Simulation summary

N12 run on rhombohedral Cr2CoGaO6 (R3), Ge replacing Co (Ge(Co)), 1 in every 4 substituted (remark: doubtful) finished: theoretical widest band gap in the vicinity of the Fermi level = 0.492 eV
PBEsol run on triclinic Pb2AuI7 (P-1), neutral vacant Pb site (Va(Pb)), supercell of 30 atoms finished: theoretical widest band gap in the vicinity of the Fermi level = 0.960 eV, theoretical ε(lowest unoccupied) − ε(highest occupied) = 0.663 eV
HSE06 run on InN, Cl replacing N (Cl(N)), 1 in every 18 substituted finished: theoretical widest band gap in the vicinity of the Fermi level = 0.330 eV, theoretical ε(lowest unoccupied) − ε(highest occupied) = 0.000 eV [expt.: undoped InN (wurtzite, P63mc): band gap = 0.7 eV (298 K, approximate)]
mBEEF run on orthorhombic Cs2PdH2 (Pnnm) finished: theoretical widest band gap in the vicinity of the Fermi level = 2.106 eV, theoretical ε(lowest unoccupied) − ε(highest occupied) = 2.106 eV
PBEsol run on monoclinic CuBSSe (Cc), Sb replacing S (Sb(S)), 1 in every 10 substituted finished: theoretical widest band gap in the vicinity of the Fermi level = 1.003 eV, theoretical ε(lowest unoccupied) − ε(highest occupied) = 0.000 eV
TPSSh run on trigonal In2AlPAs2 (P3m1), Sb replacing As (Sb(As)) (site 3 of 4), 1 in every 16 substituted finished: theoretical widest band gap in the vicinity of the Fermi level = 0.911 eV, theoretical ε(lowest unoccupied) − ε(highest occupied) = 0.911 eV
HSE06 run on orthorhombic GaTaO4 (Pnc2), neutral vacant Ta site (Va(Ta)), supercell of 24 atoms (remark: doubtful) finished: theoretical widest band gap in the vicinity of the Fermi level = 2.066 eV [expt.: undoped GaTaO4 (P2/c): band gap = 4.61 eV (powder, diffuse reflectance)]
B1WC run on orthorhombic Rb2PtC4N4 (Imma) finished: theoretical widest band gap in the vicinity of the Fermi level = 3.357 eV, theoretical ε(lowest unoccupied) − ε(highest occupied) = 3.357 eV
r2SCAN+rVV10 run on monoclinic AgBi2O3F (P21/m), Pb replacing Ag (Pb(Ag)), 1 in every 4 substituted finished: theoretical widest band gap in the vicinity of the Fermi level = 1.770 eV, theoretical ε(lowest unoccupied) − ε(highest occupied) = 0.000 eV
mBEEF run on SnAs, two-dimensional crystal finished: theoretical widest band gap in the vicinity of the Fermi level = 1.488 eV, theoretical ε(lowest unoccupied) − ε(highest occupied) = 1.488 eV
HSE06 run on monoclinic ordered PbS0.9Se0.1 (C2/m) finished: theoretical widest band gap in the vicinity of the Fermi level = 0.842 eV, theoretical ε(lowest unoccupied) − ε(highest occupied) = 0.842 eV
SCAN+rVV10 run on tetragonal AgIn5Te8 (P-42m), As replacing Te (As(Te)) (next to 3 In), 1 in every 16 substituted (remark: doubtful: the moment doesn't fit the electron count, so bands are partly filled on this k-mesh) finished: theoretical widest band gap in the vicinity of the Fermi level = 0.457 eV, theoretical ε(lowest unoccupied) − ε(highest occupied) = 0.000 eV [expt.: undoped AgIn5Te8 (P-42m): band gap = 1.11 eV (optical)]